Computed values

Task: estimate the GLLB-SC result for Be$_4$I$_5$Br$_3$ (P1, triclinic) (-1.5% biaxial strain in (001), no Poisson relaxation) (remark: doubtful).
Answer: hole conductivity effective mass (directional harmonic mean) 2.779 mₑ

Q: What does PBE+D3 give for wurtzite beryllium oxide (P6$_3$mc, hexagonal)?
A: The ΔH$_f$ is -2.79 eV per atom.
Experiment gives it a formation enthalpy of -144 kcal/mol (291 K).

Q: What does DFT (PBE) give for Ba$_2$BiNbO$_6$ (P4/mmm, tetragonal)?
A: The lowest optical phonon frequency at Γ (imaginary shown as negative) is -226.7 cm⁻¹.

Task: estimate the r2SCAN meta-GGA result for IrNiSi$_4$ (P4/mmm, tetragonal).
Answer: crystallographic density D$_x$ 7.119 g/cm3, avg. NN distance r$_{NN}$ 2.368 Å, lattice parameter a 3.922 Å, cell parameter along the c axis 5.509 Å and mean distance between the iridium site and the 8 closest atoms 2.441 Å

Q: What does DFT (PBE) give for Ba3SrZr2O8 (Amm2) (+1.5% uniaxial strain along [001]) (remark: doubtful)?
A: The hole conductivity effective mass (directional harmonic mean) is 1.476 mₑ.

Q: What does PBE+U give for Eu$_6$Zn$_{23}$Si (Fm$\bar{3}$m, cubic)?
A: The ΔH$_f$ is -0.18 eV per atom.

Task: estimate the DFT (PBEsol) result for a freestanding sheet of tungsten dioxide (WO$_2$).
Answer: valence band maximum below the vacuum level 6.34 eV

Q: What does r2SCAN meta-GGA give for TaNbHfN3 (Amm2)?
A: The crystallographic density D$_x$ is 12.29 g/cm3, the avg. NN distance r$_{NN}$ is 2.239 Å, the lattice parameter a is 2.882 Å, the unit-cell parameter b is 2.987 Å, the cell parameter along the c axis is 15.53 Å and the mean distance between the hafnium site and the 6 closest atoms is 2.262 Å.

Task: estimate the DFT-LDA result for MgCdZnO$_3$ (Cm, monoclinic) ((001) in-plane biaxial strain of +0.5%).
Answer: electron band mass 0.16 mₑ

Q: What does HSE06@PBE give for Sr$_2$SBr$_2$ (Ibam, orthorhombic) (using the Sr$_2$SI$_2$ cell parameters)?
A: The calculated direct band gap is 3.624 eV.

Q: What does CHGNet 0.3.0 (machine-learned potential) give for strontium magnesium fluoride (SrMgF$_4$) (Cmc2$_1$, orthorhombic)?
A: The volume is 13.9 Å3/atom.
In the lab, SrMgF4 (P21) shows a volume of 13.31 Å³/atom (298 K, diffraction).

Task: estimate the HSE06 hybrid DFT result for LiCuS (F$\bar{4}$3m, cubic) (pressurized to 12 GPa).
Answer: calculated direct band gap 2.855 eV

Q: What does DFT (PBEsol) give for Ti3Nb3Al2C4 (P-3m1)?
A: The crystallographic density D$_x$ is 5.670 g/cm3, the avg. NN distance r$_{NN}$ is 2.248 Å, the lattice parameter a is 3.083 Å, the cell parameter along the c axis is 18.66 Å and the mean radius of the first coordination shell around the niobium site is 2.187 Å.

Q: What does DFT (PBE) give for SiSn (P3m1)?
A: The crystallographic density D$_x$ is 4.368 g/cm3, the avg. NN distance r$_{NN}$ is 2.559 Å, the lattice parameter a is 4.287 Å, the cell parameter along the c axis is 14.03 Å and the mean distance between the tin site and the 4 closest atoms is 2.660 Å.

Task: estimate the r2SCAN meta-GGA result for CSi$_2$ (P3m1, trigonal).
Answer: volume 12.8 Å3/atom

Q: What does DFT-LDA give for PTO (PbTiO$_3$) (Imma, orthorhombic) (remark: doubtful: it includes the strain energy of another functional's geometry)?
A: The ΔH$_f$ is -2.60 eV per atom.
Measurements on PbTiO3 (macedonite, P4mm) find a formation enthalpy of -1198.7 kJ/mol, or -2.4847 eV/atom (298.15 K).

Q: What does r2SCAN meta-GGA give for CuPd$_2$AuSn$_2$ (P$\bar{3}$m1, trigonal)?
A: The lattice parameter a is 4.630 Å, the cell parameter along the c axis is 5.537 Å, the crystallographic density D$_x$ is 11.48 g/cm3, the avg. NN distance r$_{NN}$ is 2.712 Å, the shortest center-to-vertex distance in the Sn coordination polyhedron is 2.683 Å and the distance from Sn to its farthest first-shell neighbor is 3.075 Å.

Task: estimate the SevenNet-l3i5 (machine-learned potential) result for Ge$_2$HfSnO$_6$ (P4/mmm, tetragonal).
Answer: ΔH$_f$ -1.54 eV per atom

Task: estimate the DFT (PBE) result for Ba2YCu3O8 (P4/mmm) (-3% biaxial strain in the (001) plane).
Answer: volume 12.3 Å3/atom

Task: estimate the DFT (PBEsol) result for TiSb (F-43m).
Answer: volume 29.4 Å3/atom
In experiments on TiSb (P63/mmc), the volume is 22.91 Å³/atom (diffraction).

Task: estimate the DFT (PBE) result for Hf$_4$Ti$_4$Si$_5$ (Cmmm, orthorhombic) (+3% biaxial strain in (001), no Poisson relaxation).
Answer: avg. NN distance r$_{NN}$ 2.675 Å, shortest center-to-vertex distance in the Hf coordination polyhedron 2.722 Å and distance from Hf to its farthest first-shell neighbor 3.251 Å

Task: estimate the AM05 result for TiCr3N2 (Imm2).
Answer: volume 9.7 Å3/atom

Q: What does MACE-MPA-0 (machine-learned potential) give for In$_3$AuSn (Cm, monoclinic) (-3% axial strain in the [010] direction) (remark: doubtful: it relaxed to a cell whose proportions differ from the given one's by over 8%)?
A: The energy relative to the unstrained structure is 0.692 meV/atom and the uniaxial stress (tension positive) is -0.269 GPa.

Task: estimate the rigid-ion Morse (force field) result for Ruddlesden–Popper Sr$_3$Ti$_2$O$_7$ (-0.8% axial strain in the [110] direction).
Answer: energy relative to the unstrained structure 0.563 meV/atom and uniaxial stress (tension positive) -1.730 GPa

Task: estimate the DFT (PBEsol) result for a freestanding sheet of indium monoselenide (InSe).
Answer: valence band maximum below the vacuum level 6.01 eV

Q: What does DFT (PBE) give for a freestanding sheet of Nb$_2$MoWS$_8$ (isotropic in-plane strain of +0.5%)?
A: The avg. NN distance r$_{NN}$ is 2.443 Å, the thickness between the outermost atoms is 3.151 Å, the shortest center-to-vertex distance in the W coordination polyhedron is 2.427 Å and the distance from W to its farthest first-shell neighbor is 2.431 Å.

Q: What does r2SCAN meta-GGA give for Ba$_2$TiTaO$_6$ (P4/mmm, tetragonal)?
A: The N(E) within ~0.2 eV of E$_F$ is 0.239 states/eV per atom.

Task: estimate the DFT-LDA result for Pt$_2$SSe$_3$ (P$\bar{1}$, triclinic) (remark: doubtful: it includes the strain energy of another functional's geometry).
Answer: relative energy E$_{rel}$ (reference: P21/m ordering) 1.223 meV/atom

Q: What does MACE-MPA-0 (machine-learned potential) give for Li$_2$TaNbS$_6$ (R3, rhombohedral)?
A: The modulus of rigidity (Hill average) is 19.42 GPa, the VRH Young's modulus is 48.85 GPa, the C$_{11}$ is 73.15 GPa, the C$_{12}$ is 20.94 GPa, the C$_{13}$ is 15.75 GPa and the C$_{33}$ is 54.97 GPa.

Q: What does DFT (PBE) give for GeSi$_5$C$_6$ (P3m1, trigonal) (using the SnSi$_5$C$_6$ cell parameters)?
A: The electron band mass is 0.44 mₑ.

Task: estimate the PBEsol+SOC result for a freestanding sheet of SnGeSe$_2$.
Answer: electron band mass 0.15 mₑ

Task: estimate the DFT (PBEsol) result for Fe$_9$CoPtPd (Pm, monoclinic) (-1.6% axial strain in the [001] direction).
Answer: magnetic moment per atom 2.21 μB per atom